With r²SCAN, we obtain for NdZn3V4O12 in #204 an energy of formation of -2.5 eV/atom.

Calculations on SrInBi in #129 with r2SCAN+rVV10 yield an energy of formation of -0.6 eV/atom.

Calculations on BaHgGeTe4 in Ama2 with HSEsol yield an energy of formation of -0.7 eV/atom.

Calculations on Au7Zn in #12 with r2SCAN+rVV10 yield an energy of formation of -0.1 eV/atom.

With r2SCAN+D4, we obtain for Bi4SeS2 in R-3m an energy of formation of -0.3 eV/atom.

With r²SCAN, we obtain for ScTi3N4 in #166 an energy of formation of -2.0 eV/atom.

With r²SCAN, we obtain for KNd2NbO6 in #14 an energy of formation of -3.2 eV/atom.

With r2SCAN+rVV10, we obtain for NbWS4 in #6 an energy of formation of -1.1 eV/atom.

With HSE06, we obtain for GaAlS3 in #62 an energy of formation of -1.0 eV/atom.

With r2SCAN+rVV10, we obtain for Pd2CuAl4 in #123 an energy of formation of -0.6 eV/atom.

Calculations on Heusler Co2MnSn with r²SCAN yield an energy of formation of -0.1 eV/atom. Measurements on Co2MnSn (Fm-3m) find a formation enthalpy of -62.41 kJ/mol (powder, 298 K, high-temperature direct synthesis calorimetry).

With r2SCAN+rVV10, we obtain for InSi2Bi in #122 an energy of formation of 0.3 eV/atom.

Calculations on Zr35Ti36CoAl36 in #166 with r²SCAN yield an energy of formation of -0.4 eV/atom.

Calculations on Sc4TaN5 in #87 with r²SCAN yield an energy of formation of -2.0 eV/atom.

Calculations on CaBiCrO5 in Pbca with r²SCAN yield an energy of formation of -2.2 eV/atom.

Calculations on calcium peroxide (CaO2) in #15 with r²SCAN yield an energy of formation of -2.2 eV/atom. Experiment gives CaO2 (I4/mmm) a formation enthalpy of -157.5 kcal/mol.

With r²SCAN, we obtain for Gd2Hg in I4/mmm an energy of formation of -0.4 eV/atom.

With r2SCAN+U, we obtain for LiNbO3-type lead nickelate an energy of formation of -1.1 eV/atom.

With r2SCAN+U, we obtain for Zn2CoTeO6 in C2/c an energy of formation of -1.5 eV/atom.

Calculations on Zn16CrHf7O32 in C2/m with r2SCANh yield an energy of formation of -2.4 eV/atom.

With r²SCAN, we obtain for trirutile Cr2TeO6 an energy of formation of -1.9 eV/atom.

Calculations on DyAsTe in #62 with HSE06+D3 yield an energy of formation of -1.5 eV/atom.

Calculations on 2-manganese tetraphosphide in #2 with r2SCAN+rVV10 yield an energy of formation of -0.4 eV/atom.

With r2SCAN+rVV10, we obtain for CsMnAs in #129 an energy of formation of -0.7 eV/atom.